{"formula": "Sc5Ni4Cu", "sg": "P4/mmm", "xc": "DFT (r2SCAN)", "plasma frequency [eV]": 5.58, "rms Fermi velocity [×10⁵ m/s]": 5.26, "resistivity times mean free path [×10⁻¹⁶ Ω m²]": 8.60, "lowest plasma frequency [eV]": 4.65, "highest plasma frequency [eV]": 5.99, "resistivity times mean free path along best axis [×10⁻¹⁶ Ω m²]": 7.76}
{"formula": "Ni2BaAs2", "sg": "C2/c", "xc": "DFT (r2SCAN)", "plasma frequency [eV]": 2.80, "rms Fermi velocity [×10⁵ m/s]": 2.93, "resistivity times mean free path [×10⁻¹⁶ Ω m²]": 20.0, "lowest plasma frequency [eV]": 2.50, "highest plasma frequency [eV]": 3.28, "resistivity times mean free path along best axis [×10⁻¹⁶ Ω m²]": 14.1, "experiment": "Ni2BaAs2 (I4/mmm): plasma energy 4.33 eV (roughly, in the basal plane, from the sum rule up to 7,500 cm⁻¹, at 300 K, by optical reflectance, on a single crystal)"}
{"formula": "AlFe4Ti5", "sg": "P4/mmm", "xc": "DFT (r2SCAN)", "plasma frequency [eV]": 3.63, "rms Fermi velocity [×10⁵ m/s]": 3.55, "resistivity times mean free path [×10⁻¹⁶ Ω m²]": 15.7, "lowest plasma frequency [eV]": 2.36, "highest plasma frequency [eV]": 4.12, "resistivity times mean free path along best axis [×10⁻¹⁶ Ω m²]": 12.6}
{"formula": "ZnNi6Fe3", "sg": "P21/m", "xc": "DFT (r2SCAN)", "plasma frequency [eV]": 5.27, "rms Fermi velocity [×10⁵ m/s]": 4.43, "resistivity times mean free path [×10⁻¹⁶ Ω m²]": 11.5, "lowest plasma frequency [eV]": 5.06, "highest plasma frequency [eV]": 5.41, "resistivity times mean free path along best axis [×10⁻¹⁶ Ω m²]": 9.05}
{"formula": "Rh3Ta2Ti", "sg": "Cmmm", "xc": "DFT (r2SCAN)", "plasma frequency [eV]": 4.94, "rms Fermi velocity [×10⁵ m/s]": 4.17, "resistivity times mean free path [×10⁻¹⁶ Ω m²]": 9.86, "lowest plasma frequency [eV]": 3.69, "highest plasma frequency [eV]": 5.47, "resistivity times mean free path along best axis [×10⁻¹⁶ Ω m²]": 7.98}
{"formula": "Sn5InAu4", "sg": "Immm", "xc": "DFT (r2SCAN)", "plasma frequency [eV]": 5.14, "rms Fermi velocity [×10⁵ m/s]": 8.44, "resistivity times mean free path [×10⁻¹⁶ Ω m²]": 16.5, "lowest plasma frequency [eV]": 4.55, "highest plasma frequency [eV]": 6.03, "resistivity times mean free path along best axis [×10⁻¹⁶ Ω m²]": 12.8}
{"formula": "Ag2SrSb2", "sg": "P4/nmm", "xc": "r2SCAN+rVV10", "plasma frequency [eV]": 4.37, "rms Fermi velocity [×10⁵ m/s]": 8.70, "resistivity times mean free path [×10⁻¹⁶ Ω m²]": 23.5, "lowest plasma frequency [eV]": 1.54, "highest plasma frequency [eV]": 5.24, "resistivity times mean free path along best axis [×10⁻¹⁶ Ω m²]": 16.6}
{"formula": "Sr2Rh3Ge", "sg": "R-3m", "xc": "DFT (r2SCAN)", "plasma frequency [eV]": 4.04, "rms Fermi velocity [×10⁵ m/s]": 4.86, "resistivity times mean free path [×10⁻¹⁶ Ω m²]": 16.5, "lowest plasma frequency [eV]": 3.77, "highest plasma frequency [eV]": 4.53, "resistivity times mean free path along best axis [×10⁻¹⁶ Ω m²]": 13.3}
{"formula": "AgPt3Sc4", "sg": "R-3m", "xc": "DFT (r2SCAN)", "plasma frequency [eV]": 4.66, "rms Fermi velocity [×10⁵ m/s]": 4.88, "resistivity times mean free path [×10⁻¹⁶ Ω m²]": 12.1, "lowest plasma frequency [eV]": 4.50, "highest plasma frequency [eV]": 4.73, "resistivity times mean free path along best axis [×10⁻¹⁶ Ω m²]": 11.6}
{"formula": "SnAg3Br2F6", "sg": "C2/m", "xc": "DFT (r2SCAN)", "plasma frequency [eV]": 1.24, "rms Fermi velocity [×10⁵ m/s]": 1.69, "resistivity times mean free path [×10⁻¹⁶ Ω m²]": 56.6, "lowest plasma frequency [eV]": 0.85, "highest plasma frequency [eV]": 1.57, "resistivity times mean free path along best axis [×10⁻¹⁶ Ω m²]": 37.5}
{"formula": "Rh2CoScB", "sg": "P4/mmm", "xc": "DFT (r2SCAN)", "plasma frequency [eV]": 2.64, "rms Fermi velocity [×10⁵ m/s]": 3.51, "resistivity times mean free path [×10⁻¹⁶ Ω m²]": 26.4, "lowest plasma frequency [eV]": 2.37, "highest plasma frequency [eV]": 3.11, "resistivity times mean free path along best axis [×10⁻¹⁶ Ω m²]": 18.4}
{"formula": "Al2Zn3Zr3", "sg": "Cmcm", "xc": "DFT (r2SCAN)", "plasma frequency [eV]": 2.35, "rms Fermi velocity [×10⁵ m/s]": 2.50, "resistivity times mean free path [×10⁻¹⁶ Ω m²]": 24.9, "lowest plasma frequency [eV]": 2.00, "highest plasma frequency [eV]": 2.53, "resistivity times mean free path along best axis [×10⁻¹⁶ Ω m²]": 20.4}
{"formula": "CoSrP", "sg": "P4/nmm", "xc": "r2SCAN+rVV10", "plasma frequency [eV]": 2.91, "rms Fermi velocity [×10⁵ m/s]": 4.17, "resistivity times mean free path [×10⁻¹⁶ Ω m²]": 24.8, "lowest plasma frequency [eV]": 2.08, "highest plasma frequency [eV]": 3.24, "resistivity times mean free path along best axis [×10⁻¹⁶ Ω m²]": 19.9}
{"formula": "AgGa6Al3", "sg": "Cmc21", "xc": "DFT (r2SCAN)", "plasma frequency [eV]": 4.12, "rms Fermi velocity [×10⁵ m/s]": 6.32, "resistivity times mean free path [×10⁻¹⁶ Ω m²]": 20.5, "lowest plasma frequency [eV]": 3.25, "highest plasma frequency [eV]": 4.93, "resistivity times mean free path along best axis [×10⁻¹⁶ Ω m²]": 15.3}
{"formula": "Pt5Au3", "sg": "Pmmm", "xc": "DFT (r2SCAN)", "plasma frequency [eV]": 5.78, "rms Fermi velocity [×10⁵ m/s]": 4.56, "resistivity times mean free path [×10⁻¹⁶ Ω m²]": 8.14, "lowest plasma frequency [eV]": 5.05, "highest plasma frequency [eV]": 6.51, "resistivity times mean free path along best axis [×10⁻¹⁶ Ω m²]": 6.60}
{"formula": "SnGa3Au4La2", "sg": "P-4m2", "xc": "DFT (r2SCAN)", "plasma frequency [eV]": 4.95, "rms Fermi velocity [×10⁵ m/s]": 6.70, "resistivity times mean free path [×10⁻¹⁶ Ω m²]": 14.2, "lowest plasma frequency [eV]": 4.18, "highest plasma frequency [eV]": 5.29, "resistivity times mean free path along best axis [×10⁻¹⁶ Ω m²]": 12.5}
{"formula": "AlGa6In", "sg": "P4/mmm", "xc": "DFT (r2SCAN)", "plasma frequency [eV]": 10.12, "rms Fermi velocity [×10⁵ m/s]": 14.4, "resistivity times mean free path [×10⁻¹⁶ Ω m²]": 7.18, "lowest plasma frequency [eV]": 9.85, "highest plasma frequency [eV]": 10.24, "resistivity times mean free path along best axis [×10⁻¹⁶ Ω m²]": 7.03}
{"formula": "Cr3Si-type AlMo3", "xc": "DFT (r2SCAN)", "plasma frequency [eV]": 4.20, "rms Fermi velocity [×10⁵ m/s]": 4.95, "resistivity times mean free path [×10⁻¹⁶ Ω m²]": 14.4}
{"formula": "MgSc2NbN4", "sg": "P2/m", "xc": "DFT (r2SCAN)", "plasma frequency [eV]": 4.48, "rms Fermi velocity [×10⁵ m/s]": 7.35, "resistivity times mean free path [×10⁻¹⁶ Ω m²]": 18.3, "lowest plasma frequency [eV]": 3.92, "highest plasma frequency [eV]": 5.25, "resistivity times mean free path along best axis [×10⁻¹⁶ Ω m²]": 13.6}
{"formula": "AlIn3Zr4", "sg": "P4/mmm", "xc": "DFT (r2SCAN)", "plasma frequency [eV]": 4.45, "rms Fermi velocity [×10⁵ m/s]": 5.29, "resistivity times mean free path [×10⁻¹⁶ Ω m²]": 14.1, "lowest plasma frequency [eV]": 2.61, "highest plasma frequency [eV]": 5.13, "resistivity times mean free path along best axis [×10⁻¹⁶ Ω m²]": 10.6}
{"formula": "CoW", "sg": "P63/mmc", "xc": "DFT (r2SCAN)", "plasma frequency [eV]": 2.12, "rms Fermi velocity [×10⁵ m/s]": 2.18, "resistivity times mean free path [×10⁻¹⁶ Ω m²]": 25.5, "lowest plasma frequency [eV]": 2.02, "highest plasma frequency [eV]": 2.16, "resistivity times mean free path along best axis [×10⁻¹⁶ Ω m²]": 25.3}
{"formula": "La6Sn2BiSe3", "sg": "C2/m", "xc": "r2SCAN+rVV10", "plasma frequency [eV]": 2.51, "rms Fermi velocity [×10⁵ m/s]": 5.51, "resistivity times mean free path [×10⁻¹⁶ Ω m²]": 43.6, "lowest plasma frequency [eV]": 2.23, "highest plasma frequency [eV]": 2.70, "resistivity times mean free path along best axis [×10⁻¹⁶ Ω m²]": 38.1}
{"formula": "Zn17MnSc", "sg": "R3m", "xc": "DFT (r2SCAN)", "plasma frequency [eV]": 4.01, "rms Fermi velocity [×10⁵ m/s]": 6.09, "resistivity times mean free path [×10⁻¹⁶ Ω m²]": 20.1, "lowest plasma frequency [eV]": 3.83, "highest plasma frequency [eV]": 4.35, "resistivity times mean free path along best axis [×10⁻¹⁶ Ω m²]": 17.7}
{"formula": "MgIrZnSi", "sg": "P63mc", "xc": "DFT (r2SCAN)", "plasma frequency [eV]": 5.51, "rms Fermi velocity [×10⁵ m/s]": 10.5, "resistivity times mean free path [×10⁻¹⁶ Ω m²]": 17.7, "lowest plasma frequency [eV]": 1.87, "highest plasma frequency [eV]": 6.62, "resistivity times mean free path along best axis [×10⁻¹⁶ Ω m²]": 12.3}
{"formula": "PdMgBa", "sg": "P4/nmm", "xc": "DFT (r2SCAN)", "plasma frequency [eV]": 3.15, "rms Fermi velocity [×10⁵ m/s]": 6.17, "resistivity times mean free path [×10⁻¹⁶ Ω m²]": 32.6, "lowest plasma frequency [eV]": 2.28, "highest plasma frequency [eV]": 3.50, "resistivity times mean free path along best axis [×10⁻¹⁶ Ω m²]": 27.7}
{"formula": "WO2 (tungsten(IV) oxide)", "sg": "P42/mnm", "xc": "r2SCAN+U", "plasma frequency [eV]": 1.36, "rms Fermi velocity [×10⁵ m/s]": 4.03, "resistivity times mean free path [×10⁻¹⁶ Ω m²]": 110, "lowest plasma frequency [eV]": 0.94, "highest plasma frequency [eV]": 1.52, "resistivity times mean free path along best axis [×10⁻¹⁶ Ω m²]": 87.9}
{"formula": "Nb4MoSi3", "sg": "I4/mcm", "xc": "DFT (r2SCAN)", "plasma frequency [eV]": 3.06, "rms Fermi velocity [×10⁵ m/s]": 3.04, "resistivity times mean free path [×10⁻¹⁶ Ω m²]": 17.4, "lowest plasma frequency [eV]": 2.63, "highest plasma frequency [eV]": 3.78, "resistivity times mean free path along best axis [×10⁻¹⁶ Ω m²]": 11.5}
{"formula": "CeTcSi", "sg": "Pnma", "xc": "DFT (r2SCAN)", "plasma frequency [eV]": 2.32, "rms Fermi velocity [×10⁵ m/s]": 1.76, "resistivity times mean free path [×10⁻¹⁶ Ω m²]": 17.5, "lowest plasma frequency [eV]": 1.61, "highest plasma frequency [eV]": 2.71, "resistivity times mean free path along best axis [×10⁻¹⁶ Ω m²]": 13.8}
{"formula": "Ir3NiHf2Si4", "sg": "P-4m2", "xc": "DFT (r2SCAN)", "plasma frequency [eV]": 3.83, "rms Fermi velocity [×10⁵ m/s]": 4.36, "resistivity times mean free path [×10⁻¹⁶ Ω m²]": 15.4, "lowest plasma frequency [eV]": 3.24, "highest plasma frequency [eV]": 4.10, "resistivity times mean free path along best axis [×10⁻¹⁶ Ω m²]": 13.7}
{"formula": "Cu2RhSe4", "sg": "P2/m", "xc": "DFT (r2SCAN)", "plasma frequency [eV]": 2.76, "rms Fermi velocity [×10⁵ m/s]": 3.34, "resistivity times mean free path [×10⁻¹⁶ Ω m²]": 23.2, "lowest plasma frequency [eV]": 2.37, "highest plasma frequency [eV]": 3.09, "resistivity times mean free path along best axis [×10⁻¹⁶ Ω m²]": 19.1}
{"formula": "Zn6AgPt", "sg": "P-6m2", "xc": "DFT (r2SCAN)", "plasma frequency [eV]": 7.78, "rms Fermi velocity [×10⁵ m/s]": 11.2, "resistivity times mean free path [×10⁻¹⁶ Ω m²]": 9.47, "lowest plasma frequency [eV]": 7.51, "highest plasma frequency [eV]": 8.29, "resistivity times mean free path along best axis [×10⁻¹⁶ Ω m²]": 8.13}
{"formula": "Zn3PdSr", "sg": "Cmcm", "xc": "DFT (r2SCAN)", "plasma frequency [eV]": 5.03, "rms Fermi velocity [×10⁵ m/s]": 6.82, "resistivity times mean free path [×10⁻¹⁶ Ω m²]": 14.8, "lowest plasma frequency [eV]": 4.31, "highest plasma frequency [eV]": 5.59, "resistivity times mean free path along best axis [×10⁻¹⁶ Ω m²]": 12.1}